## WC-type NNb, (10-10) plane strained biaxially by -1.2%
DFT (LDA) results
volume: 10 Å³/atom
measured: unstrained NNb (P-6m2): volume = 10.44 Å³/atom (diffraction)

## perovskite NO2SrTa (I4/mcm, No. 140), (001) plane strained biaxially by +1.2%
DFT (PBEsol) results
volume: 13 Å³/atom

## AgLiO (P4/mmm), at 2.5 GPa
PET-OMat-S (machine-learned potential) results
volume: 12 Å³/atom

## delafossite AgN2Ta, (0001) plane strained biaxially by -1%
DFT (r2SCAN) results
volume: 13 Å³/atom

## Sr3Sc3In2C2 (strontium scandium indium carbide) (P-4m2, No. 115)
DFT (LDA) results
volume: 23 Å³/atom

## Cd3Hg3STe5 (Pmmm, No. 47), P = 6 GPa
DFT (PBE) results
volume: 25 Å³/atom

## EuHfO2S (P4/mmm, No. 123)
MACE-MPA-0 (machine-learned potential) results
volume: 17 Å³/atom

## Cr2AlGaO6 (chromium aluminum gallium oxide) (R3, No. 146)
DFT (PBEsol) results
remark: not the ground state
volume: 9 Å³/atom

## PbSeTeZn (Fmmm, No. 69), P = 2 GPa
revPBE results
volume: 28 Å³/atom

## CoNi3Si8 (cobalt nickel silicide) (Pm-3m, No. 221), (001) plane strained biaxially by +1%
DFT (PBE) results
volume: 13 Å³/atom

## intermetallic FeCoNi2 (Pmm2, No. 25), (100) plane strained biaxially by -2.4%
DFT (PBEsol) results
volume: 10 Å³/atom

## NbMoSi4 (niobium molybdenum silicide) (Cmme, No. 67)
PET-OMAD-S (machine-learned potential) results
volume: 14 Å³/atom

## intermetallic NbBi (I41md, No. 109), (001) plane strained biaxially by -0.8%
PET-MAD-S 1.6 (machine-learned potential) results
volume: 23 Å³/atom

## BaSrTi2O6 (barium strontium titanium oxide) (P4/mmm, No. 123), uniaxial [001] strain of +1.6%
PET-MAD-S 1.6 (machine-learned potential) results
volume: 12 Å³/atom

## NbP (niobium phosphide) (I41md, No. 109), (001) plane strained biaxially by -3%
DFT (PBEsol) results
volume: 15 Å³/atom

## CGe3 (P3m1, No. 156)
DFT (r2SCAN) results
volume: 17 Å³/atom